Computed values

Formula & Symmetry & System & Functional & Remark & Result & measured \\
\hline
BSe & R$\bar{3}$m & - & G0W0+BSE & - & binding energy of the lowest direct exciton 0.255 eV; energy of the lowest bright exciton 4.013 eV; refractive index at 589 nm with excitons 2.749 & - \\
chalcopyrite AlCuS$_2$ & - & - & HISS & - & computed band gap 3.70 eV & band gap = 3.5 eV (optical absorption and thermoreflectance) \\
CaLi$_2$GeSe$_2$S$_2$ & Fmm2 & - & DFT-PBEsol & - & lowest optical phonon at the zone centre (negative if imaginary) 97.98 cm⁻¹; mean electronic relative permittivity 6.203; long-wavelength refractive index (mean over directions) 2.490 & - \\
TiPdGe & P-62m & +0.5% uniaxial strain along [11-20] & hybrid DFT (HSE06) & - & volume 15.4 Å³/atom & unstrained TiPdGe (P-62m): volume = 15.52 Å³/atom (293 K, diffraction) \\
AlAg$_2$ & P$\bar{6}$2m & - & DFT-PBEsol & - & lattice constant a 7.652 Å; lattice constant c 2.853 Å; density 8.357 g/cm³; mean distance to the nearest neighbour 2.727 Å & AlAg2 (Mg type (hP2), P63/mmc): density = 8.12 g/cm³ \\
Ba2CoZnN & P4/mmm & - & DFT-PBEsol & - & density 6.045 g/cm³; mean distance to the nearest neighbour 2.507 Å; lattice constant a 5.688 Å; lattice constant c 3.507 Å; mean distance from the Co site to its 2 nearest neighbours 1.753 Å & - \\
NiB & Cmcm & - & AM05 & - & density of states within about 0.2 eV of the Fermi level 0.284 states/eV per atom; mean Fermi velocity 4.641 10⁵ m/s & - \\
SnCd$_3$ & Pm$\bar{3}$m & - & DFT-PBEsol & - & resistivity times mean free path, ρλ (mean over directions) 7.693 10⁻¹⁶ Ω m²; Poisson's ratio (Hill average) 0.433; longitudinal speed of sound in a polycrystal 2.813 km/s; transverse speed of sound in a polycrystal 0.965 km/s; elastic Debye temperature 115.4 K & - \\
SrIr3B2 & P6/mmm & on the lattice of BaIr3B2 & PET-OMat-S (machine-learned potential) & without LO-TO splitting & top optical phonon 603 cm-1 & - \\
Cd2Pb2SnS5 & R3m & - & TASK & - & mean electron mass 0.22 m_e & - \\
PtPb2 & Fm-3m & - & rMS-RPBEl & - & volume 25.5 Å³/atom & - \\
CaPd2Ag4 & I4/mmm & - & hybrid DFT (HSE06) & - & volume 18.9 Å³/atom & - \\